Simulation summary

[r2SCAN+rVV10] SrIn2As2 in #194: cell volume per atom = 28.1 Å3/atom
[r2SCAN+rVV10] NaWS3 in P-1: cell volume per atom = 22.5 Å3/atom
[DFT (r2SCAN)] Zr3Si2S in #59: cell volume per atom = 17.7 Å3/atom
[DFT (r2SCAN)] 2H-tungsten sulfoselenide in #186: cell volume per atom = 20.3 Å3/atom
[r2SCAN+D4] Ta2Te3 in C2/m: cell volume per atom = 26.8 Å3/atom [lab value: volume 25.83 Å³/atom (diffraction)]
[hybrid DFT (HSE06)] Tl2O3 in Ia-3, no spin: cell volume per atom = 14.7 Å3/atom [lab value: Tl2O3 (Ia-3): volume 14.65 Å³/atom (diffraction)]
[DFT (r2SCAN)] langbeinite-type Rb2Mg2W3O12: cell volume per atom = 16.7 Å3/atom [lab value: volume 16.42 Å³/atom (296 K, diffraction)]
[DFT (r2SCAN)] B-tantalum pentoxide: cell volume per atom = 12.0 Å3/atom [lab value: Ta2O5 (Pmmm): volume 12.73 Å³/atom (diffraction)]